Task: estimate the revPBE+D3 result for Nb2AlC MAX phase in P63/mmc.
Answer: E_form -0.54 eV atom⁻¹

Task: estimate the BLYP, Reuss's bound, as under hydrostatic pressure result for BIBO (BiB3O6) (remark: it relaxed far from the starting structure).
Answer: bulk modulus K 29 GPa
Experiment gives BiB3O6 (C2) a bulk modulus of 38 GPa (high-pressure powder XRD).

Q: What does r2SCAN0 give for FeV2O4 in Fd-3m (remark: in the listed cell's axes, as a mean over any domains of the calculated Fddd structure)?
A: The elastic stiffness constant C11 is 254 GPa, the elastic stiffness constant C12 is 168 GPa, the elastic stiffness constant C13 is 168 GPa, the elastic stiffness constant C33 is 254 GPa, the elastic stiffness constant C44 is 92.4 GPa and the elastic stiffness constant C66 is 92.4 GPa.

Q: What does revTPSS give for AuEr in Pm-3m, #221?
A: The mean atomic volume is 21.8 Å³ per atom.
Experimentally, it has a volume of 22.08 Å³/atom (diffraction).

Task: estimate the DFT-r2SCAN result for marcasite-type OsSb2.
Answer: E_form -0.06 eV atom⁻¹
Experiment gives OsSb2 (Pnnm) a formation enthalpy of -22.2 kJ/mol, or -0.0767 eV/atom (powder, high-temperature direct synthesis calorimetry).

Q: What does SCAN give for langasite-type TaGa3Ca3Si2O14?
A: The bulk modulus K is 116 GPa.

Task: estimate the an optimally tuned hybrid with spin-orbit coupling result for 1:2 ordered perovskite Ta2MgBa3O9 (r²SCAN-relaxed geometry).
Answer: calculated smallest direct band-gap energy Eg,dir 5.60 eV

Task: estimate the r2SCAN+rVV10 result for C15 Ir2Y in Fd-3m, #227.
Answer: mean atomic volume 17.7 Å³ per atom
As measured, it has a volume of 17.75 Å³/atom (diffraction).

Q: What does r2SCANh give for thortveitite-type Mn2P2O7?
A: The E_form is -2.43 eV atom⁻¹.

Task: estimate the PET-OMat (a learned potential that was trained on PBE), at its own relaxed structure and not DFT's result for V5Si3 in I4/mcm.
Answer: mean atomic volume 13.1 Å³ per atom
Experimentally, V5Si3 (I4/mcm) has a volume of 13.21 Å³/atom (diffraction).

Task: estimate the r2SCAN+D4 result for TaMn2 in P63/mmc.
Answer: spin moment of tantalum 0.01 μ_B and spin moment of manganese 2.71 μ_B

Q: What does vdW-DF3-opt2 give for ferroelectric LiTaO3 in R3c?
A: The a is 5.144 Å and the cell parameter along the c axis is 13.831 Å.
In the lab, it shows a = 5.152, c = 13.777 Å (ferroelectric R3c, 300 K, hexagonal setting, powder XRD).

Task: estimate the OFR2 result for pyrite-type MnTe2.
Answer: spin moment of manganese 3.56 μ_B
Experiment gives it an ordered moment of 5 μB (cubic, for Mn, 4.2 K).

Task: estimate the optB86b-vdW result for palmierite-type V2Ba3O8.
Answer: a 5.765 Å and cell parameter along the c axis 21.321 Å
Experimentally, it has a = 5.762, c = 21.287 Å (diffraction).

Task: estimate the SCAN result for alpha-Zn3P2 in P42/nmc.
Answer: mean atomic volume 18.1 Å³ per atom
Measurements on it find a volume of 18.59 Å³/atom (diffraction).

Task: estimate the B3LYP result for rock-salt BaO in Fm-3m.
Answer: elastic stiffness constant C33 116 GPa, elastic stiffness constant C44 38.9 GPa and elastic stiffness constant C66 38.9 GPa
Experimentally, it has a C44 of 33.7 GPa (experimental value quoted from Madelung's handbook).

Task: estimate the rVV10 result for M'-type TaYO4.
Answer: E_form -3.49 eV atom⁻¹
Measurements on it find a formation enthalpy of -2067 kJ/mol, or -3.571 eV/atom (M' monoclinic, powder, 298 K, oxide melt solution calorimetry with literature oxide enthalpies).

Q: What does HSE06+D3 give for chalcopyrite ZnGeP2 in I-42d?
A: The high-frequency relative permittivity is 9.53.
As measured, it has an electronic permittivity of 10.07 (chalcopyrite).

Q: What does vdW-DF2 give for pyrochlore Ti2Y2O7?
A: The bulk modulus K is 175 GPa.
In experiments on it, the bulk modulus is 170.7 GPa (single crystal, resonant ultrasound spectroscopy).

Task: estimate the HSEsol result for KYbSiS4 in P21.
Answer: a 6.297 Å, lattice parameter b 6.508 Å, cell parameter along the c axis 8.510 Å and beta 107.37 deg
Experiment gives it a = 6.316, b = 6.557, c = 8.571 Å (single crystal, 298 K, single-crystal X-ray diffraction, on the paper's own axes).

Task: estimate the HSEsol result for cubic ScN.
Answer: E_form -2.21 eV atom⁻¹
Experiment gives it a formation enthalpy of -1.63 eV/atom (298 K).

Q: What does r2SCAN+D3 give for TbPO4 in I41/amd (remark: the highest polar mode's)?
A: The zone-centre transverse optical phonon frequency is 1062 cm-1.

Task: estimate the DFT (LDA) result for orthorhombic Sb2Se3 (remark: of the electrons alone, at long wavelengths).
Answer: refractive index n 4.86 and birefringence Δn 1.16
Experimentally, it has a refractive index of 4.05 (at 1550 nm, crystalline state, ellipsometry).

Q: What does PBE+D3 give for ZrSiO4 in I41/amd?
A: The a is 6.634 Å and the cell parameter along the c axis is 6.006 Å.
Experiment gives it a = 6.58, c = 5.93 Å (zircon).